First-principles data

formula, space group, case, functional, remark, result, experimental value
CuBe2AlO4, P-3m1, temperature: 300, r2SCAN+U, -, "r2SCAN+U Boltzmann-transport lattice thermal conductivity κ_l along the highest-κ direction at 300 K 102.89 W m-1 K-1; average lattice thermal conductivity of the isotopically pure crystal at 300 K (BTE, r2SCAN+U) 89.20 W m-1 K-1; four-phonon contribution to the total scattering rate of heat-carrying phonons at 300 K (BTE, r2SCAN+U) 5.6 %; r2SCAN+U BTE phonon MFP at 50% thermal conductivity accumulation at 300 K 54.6 nm; BTE-calculated LTC along the a axis at 300 K using r2SCAN+U 102.89 W m-1 K-1; b-axis κ_L at 300 K from the phonon BTE with r2SCAN+U 102.89 W m-1 K-1", -
boron phosphide, P63mc, -, r2SCAN+rVV10, -, enthalpy of formation -0.49 eV per atom, "BP (F-43m): formation enthalpy -115 kJ/mol (give or take 0.024, from β-rhombohedral boron and white phosphorus, at 298 K, by fluorine combustion calorimetry)"
Al2SnO5, Cmcm, -, r2SCAN meta-GGA, -, shear modulus of elasticity 86 GPa; Young's modulus 223 GPa, -
BeAl3, Pm-3m, (110) surface, GGA-PBEsol, -, workfunction 4.21 eV, -
MoCoB, Pnma, -, "r2SCAN, from the Fermi surface", -, mean intraband plasma frequency 1.94 eV, -
Pd2In2Ga, P-3m1, -, "r2SCAN, for the best-conducting or the mean polarisation", above a zero of ε1 at 1.40 eV that is too damped to count, lowest plasmon energy for the electric field along the most conductive direction or averaged over directions 12.68 eV, -
AuO, P42/mmc, -, r2SCAN meta-GGA, -, atomic volume 15.1 A^3/atom, -
CsLiBe2I3BrCl2, P1, -, r2SCAN meta-GGA, -, ε_∞ (r2SCAN) 3.14, -
Y5Ir2Bi, I4/mcm, compare: mixture, DFT-LDA, -, V_0 (LDA) 24.34 A^3/atom; LDA formation energy -0.790 eV per atom, -
BaCaFeN2, C2/m, -, Boltzmann equation in r2SCAN, -, wave-like tunneling fraction of the lattice thermal conductivity at 300 K from the Boltzmann transport equation with r2SCAN 1.91 %; mean relative phonon linewidth at 300 K (r2SCAN) 1.9 %, -
LiAl6Si, R-3m, -, r2SCAN+rVV10, -, D_calc 1.89 g/cm^3; energy above the convex hull of competing phases 207 meV per atom; cohesive energy E_c 3.50 eV per atom; D(E_F) 0.03 per eV per atom, -
ScCdBi, P4/nmm, -, rev-vdW-DF2, -, net magnetic moment μ 0.00 Bohr magnetons per atom, -
AgGe2Br5, C2/m, -, r2SCAN+rVV10, -, atomic volume 28.6 A^3/atom, -
TlCu3In6SiTe13, P1, -, an optimally tuned hybrid with spin-orbit coupling, -, calculated E_g 1.28 eV, -
Tl2PbS2, R-3m, -, HSE06 hybrid DFT, -, calculated E_g 0.46 eV, -
Ti4VC4N, I4/m, -, r2SCAN meta-GGA, -, D_calc 5.17 g/cm^3; energy above the convex hull of competing phases 52 meV per atom; cohesive energy E_c 6.94 eV per atom; D(E_F) 0.31 per eV per atom, -